Calculated properties

| formula | symmetry | case | method | remark | result | expt. |
|---|---|---|---|---|---|---|
| CuCdAuLa | #216 | - | PBE | - | density of states within about 0.2 eV of the Fermi level 0.883 states/eV per atom; mean Fermi velocity 4.515 10⁵ m/s | - |
| In2CoMn | #225 | under 3 GPa | PBE | doubtful | density of states within about 0.2 eV of the Fermi level 0.514 states/eV per atom; spin polarisation near the Fermi level -29.16 % | - |
| Sn4CuAu3 | #10 | ε_biax = -2.4% in the (010) plane | PBEsol | - | density of states within about 0.2 eV of the Fermi level 0.331 states/eV per atom | - |
| TiTaSi2 | #166 | lattice fixed to that of WTiSi2 | LDA | - | density of states within about 0.2 eV of the Fermi level 0.557 states/eV per atom; mean Fermi velocity 4.187 10⁵ m/s | - |
| AuPt | #187 | -0.5% uniaxial deformation along [0001] | r2SCAN | - | density of states within about 0.2 eV of the Fermi level 0.473 states/eV per atom; mean Fermi velocity 7.819 10⁵ m/s; energy relative to the unstrained cell 0.141 meV/atom; uniaxial stress, positive in tension -0.886 GPa | - |
| FeMoB2 | #26 | - | r2SCAN | - | density of states within about 0.2 eV of the Fermi level 0.467 states/eV per atom; spin polarisation near the Fermi level -25.24 %; largest spin moment on one atom 2.327 μB | - |
| MnZn3 | Pm-3m | - | PBE | not the ground state | density of states within about 0.2 eV of the Fermi level 0.546 states/eV per atom; mean Fermi velocity 4.840 10⁵ m/s; spin polarisation near the Fermi level -16.18 %; largest spin moment on one atom 2.659 μB; shear modulus (Hill average) 48.79 GPa; Young's modulus (Hill average) 123.8 GPa | MnZn3 (α): ordered moment = 2.5 μB (for Mn, neutron diffraction) |
| triiron silicide (Fe3Si) | #223 | - | PBEsol | - | density of states within about 0.2 eV of the Fermi level 0.816 states/eV per atom; spin polarisation near the Fermi level 0.55 %; shear modulus (Hill average) 103.3 GPa; Young's modulus (Hill average) 264.4 GPa; elastic constant C11 400.7 GPa; elastic constant C12 100.3 GPa | Fe3Si (Fm-3m): shear modulus = 88 GPa (experimental value quoted from Rausch and Kayser), Young's modulus = 203.07 GPa |
| Hf2TiVN4 | P4mm | at 4 GPa | SCAN | - | density of states within about 0.2 eV of the Fermi level 0.479 states/eV per atom | - |
| Ta | Im-3m | - | PBE | - | density of states within about 0.2 eV of the Fermi level 1.351 states/eV per atom; mean Fermi velocity 5.872 10⁵ m/s; shear modulus (Hill average) 65.30 GPa; Young's modulus (Hill average) 176.3 GPa; elastic constant C11 264.8 GPa; elastic constant C12 161.7 GPa | shear modulus = 69 GPa (0 K), Young's modulus = 186 GPa (wire), C11 = 260.9 GPa (single crystal, 300 K), C12 = 161 GPa (single crystal, 300 K) |
| ZnSn3O4 | #221 | - | PBEsol+D3(BJ) | - | density of states within about 0.2 eV of the Fermi level 0.241 states/eV per atom | - |
| ordered Mg0.5Zn0.5S0.5Se0.5 | #123 | - | PBEsol | doubtful | density of states within about 0.2 eV of the Fermi level 0.097 states/eV per atom | - |
| germanium (Ge) | - | two-dimensional (2D) nanosheet | PBE+D3(BJ) | - | density of states within about 0.2 eV of the Fermi level 0.174 states/eV per atom; mean in-plane Young's modulus of the sheet 48.72 N/m | - |
| FeNi | #187 | shear strain of +3% between the [1-100] and [0001] directions | PBEsol | - | density of states within about 0.2 eV of the Fermi level 0.925 states/eV per atom; mean Fermi velocity 3.192 10⁵ m/s; spin polarisation near the Fermi level -41.10 %; largest spin moment on one atom 2.367 μB; energy relative to the unstrained cell 2.337 meV/atom; shear stress 2.321 GPa | unstrained Fe0.5Ni0.5 (alloy, Fm-3m): ordered moment = 2.6 μB (for Fe, neutron diffraction and magnetometry) |
| NbVSiN | #160 | under 3 GPa | WC | - | density of states within about 0.2 eV of the Fermi level 0.950 states/eV per atom; mean Fermi velocity 2.978 10⁵ m/s | - |
| MoHfN2 | #164 | - | PBE | doubtful | density of states within about 0.2 eV of the Fermi level 0.285 states/eV per atom; mean Fermi velocity 3.461 10⁵ m/s | - |